Simulation summary

LaTa2O6 (#51) by r²SCAN => formation energy -3.29 eV/atom
NbVO4 (#109) by r2SCAN+U => formation energy -2.83 eV/atom
Co2F7 (#8) by r²SCAN => calculated band gap 0.44 eV
Ca2Fe2O5 (#5) by r2SCAN+U => largest atomic moment 3.64 μB, magnetisation 0.00 T, lead of parallel spins over the best other order -206 meV per magnetic atom [experiment: Ca2Fe2O5 (Pnma): ordered moment = 4.5 μB (for Fe, 4.2 K)]
(Br2)(Cl2)(ICl3) (#1) by DD-r2SCANH with spin-orbit coupling => calculated band gap 3.00 eV
KCoH8 (I-4m2) by HSE => calculated least direct gap 5.95 eV
CoNbCl6 (#43) by GGA-PBE => formation energy -1.07 eV/atom
MgSO4 (#82) by HSE => volume 17.7 Å³/atom [experiment: MgSO4 (Pnma): volume = 11.35 Å³/atom (293 K, diffraction)]
GeBrCl (#99) by rev-vdW-DF2 => magnetic moment 0.00 μB/atom
Li2CoBr2Cl2 (Imma) by r2SCAN+rVV10 => calculated least direct gap 1.55 eV
BaCO3 (#59) by GGA-PBE => formation energy -2.21 eV/atom [experiment: BaCO3 (Pnma): formation enthalpy = -1213 kJ/mol (at 298 K)]
NiMn2Se4 (#12) by r2SCAN+rVV10 => magnetic moment 0.86 μB/atom
Tm3ScS6 (#146) by HSE (remark: 4f levels left out) => calculated band gap 2.97 eV
U5N4Te3 (#123) by GGA-PBE => magnetic moment 0.99 μB/atom
K4Cu3MnF12 (#131) by a test of r2SCAN's magnetic order (no splitting calculated) => mean altermagnetic splitting in HSE06 0.000 eV
Zr2Ni9Ir (#115) by r²SCAN => shear modulus 105 GPa, Young's modulus 270 GPa